Compound & Space group & System & Functional & Volume [Å³/atom] & lab value \\
\hline
Sn$_4$Ge$_5$Si$_5$ & #160 & (0001) plane strained biaxially by +2% & PET-OMat-S (machine-learned potential) & 26.8 & - \\
ordered InP$_{0.5}$As$_{0.5}$ & #115 & - & PET-MAD-S 1.6 (machine-learned potential) & 27.0 & - \\
C$_{10}$H$_{15}$N$_3$O$_8$ & #1 & external pressure of 2 GPa & rVV10 & 7.9 & C10H15N3O8 (P1) at ambient pressure: volume = 8.78 Å³/atom (291 K, diffraction) \\
Y$_2$FeAu & #123 & (001) plane strained biaxially by -1.5% & PBEsol & 19.9 & - \\